First-principles data

Measurements on SrZnO2 (Pnma) find a band gap of 3.95 eV (nanostructure, optical absorption edge). Within DFT-HSE06, SrZnO₂ (Pnma) is found to have a calculated band-gap energy of 3.90 eV.

Within DFT-r2SCAN, the (106) surface of In8Ga3AlAs12 (I-4) is found to have a surface formation energy of 0.62 J/m^2.

Within DFT-r2SCAN, Sr₂CaPtSbTe₂ (P6₃/mmc) is found to have a formation energy per atom of -1.57 eV/atom.

TlO(OH) (Cmc21) was studied in r2SCAN+rVV10, where its crystallographic density Dx equals 8.08 g/cm³, its E_hull (compound itself excluded from the hull) equals 30 meV atom⁻¹ and its cohesive energy (E_coh) equals 3.51 eV/atom.

Ho2SeS2 (C2/c) was studied in r2SCAN+rVV10, where its average volume per atom equals 25.6 Å³ per atom.

a (111)-oriented HfAuIn surface (F4̄3m) was studied in DFT-PBEsol (remark: may be polar), where its surface formation energy equals 1.52 J/m^2.

a (041)-oriented SmMnSi₂ surface (Cmcm) was studied in DFT-r2SCAN, where its E_vac − EF equals 4.05 eV.

Within band alignment (HSE06, as a correction to r2SCAN), a (100)-oriented monoclinic LaTaO₄ surface is found to have a ΔEc relative to InP (HSE06) of 2.31 eV, an Ev(InP) − Ev at the HSE06 level of 1.39 eV and a HSE06 limiting barrier height from InP at the most stable surface of 1.39 eV.

Within r2SCAN+rVV10, Rb₃Al₁₁O₁₈ (Cm) is found to have a formation energy per atom of -3.12 eV/atom.

Within DFT-HSE06, SrCaBiTaO6 (P21) is found to have a calculated band-gap energy of 4.70 eV.

Within DFT-r2SCAN, CaHf₂N₂ (R3̄m) is found to have a G of 106 GPa and a Young's modulus of 258 GPa.

Within DFT-r2SCAN, NiCu₂In₆ (P3̄m1) is found to have a total magnetic moment per atom of 0.00 Bohr magnetons per atom.

Within DFT-r2SCAN, Fe3Co2B2 (Cmmm) is found to have a total magnetic moment per atom of 1.58 Bohr magnetons per atom.

Within learned potential, on a structure that it relaxed and DFT didn't, a (011)-oriented Ag₃As₂O₇ surface (Pnma) (slab: large) is found to have an adsorption energy of OH predicted by a machine-learned interatomic potential on its own optimized structure, with no DFT optimization of 1.81 eV, an adsorption energy of OOH predicted by a machine-learned interatomic potential on its own optimized structure, with no DFT optimization of 4.62 eV and an adsorption energy of OH relative to that of OOH from a machine-learned interatomic potential (geometry optimized with the potential, not with DFT) of -2.80 eV.

a (011̄1)-oriented Mn₂FeN₃ surface (P3̄m1) was studied in DFT-r2SCAN, where its E_vac − EF equals 4.68 eV.

a (011̄2)-oriented Hf₂Zr₅B₄N₄ surface (R3m) was studied in DFT-r2SCAN, where its surface formation energy equals 2.54 J/m^2.

Within DFT-r2SCAN, Ni₂RuWRe₂O₁₁F (P1̄) is found to have a largest site-resolved magnetic moment of 1.59 Bohr magnetons, a magnetization of 0.00 T and a min(E_non-FM) − EFM of -11 meV per magnetic atom.

La16Ni7VO24F16 (P1) was studied in r2SCAN+U (remark: the magnetic order is undecided), where its total magnetic moment per atom equals 0.05 Bohr magnetons per atom.

Within r2SCAN+U, BaBi₂O₄ (C2/m) is found to have a bulk modulus of 20 GPa.

Within r2SCAN+rVV10, a (230)-oriented MgIn₂SnN₄ surface (Pmn2₁) is found to have a surface formation energy of 1.75 J/m^2.

Within DFT-r2SCAN, a (100)-oriented Ta₂O₅ surface (I4̄) is found to have a surface formation energy of 1.09 J/m^2.

Rb₂LiAlF₆ (Fm3̄m) was studied in DFT-r2SCAN, where its formation energy per atom equals -3.45 eV/atom.

Within DFT-r2SCAN, CsTlTi₂O₅ (P2₁/c) is found to have a formation energy per atom of -2.68 eV/atom.

Within DD-RSH-CAM with spin-orbit coupling, LiMgGeO2(BO3) (Pbam) is found to have a calculated band-gap energy of 7.78 eV.

La₂CoSi (P6₃/mmc) was studied in DFT-r2SCAN, where its average volume per atom equals 27.9 Å³ per atom.

GeOsSe (P2₁/c) was studied in r2SCAN+rVV10, where its total magnetic moment per atom equals 0.00 Bohr magnetons per atom.

LiCuCdGeS4 (Pc) was studied in DFT-HSE06, where its calculated band-gap energy equals 2.50 eV.

Within DFT-r2SCAN, SrCaBN₂Cl (Pnma) is found to have a G of 22 GPa and a Young's modulus of 59 GPa.

Within DFT-r2SCAN, RhIr₃Ge₄ (Pm) is found to have a calculated band-gap energy of 0.00 eV.

Pd₃₁Se₆ (Cmm2) was studied in r2SCAN+rVV10 (remark: the magnetic order is undecided), where its largest site-resolved magnetic moment equals 0.19 Bohr magnetons, its magnetization equals 0.05 T, its Fermi-level spin polarization magnitude equals 30 % and its min(E_non-FM) − EFM equals 0.0 meV per magnetic atom.

Ga₂Cr₁₁S₁₆ (C2/m) was studied in DFT-r2SCAN, where its crystallographic density Dx equals 3.91 g/cm³, its E_hull (compound itself excluded from the hull) equals 49 meV atom⁻¹, its cohesive energy (E_coh) equals 4.08 eV/atom and its Fermi-level density of states equals 0.26 per eV per atom.

Within r2SCAN+rVV10, a (0001)-oriented Li₂Hf₃Te₇ surface (R3) (remark: may be polar) is found to have a surface formation energy of 0.35 J/m^2.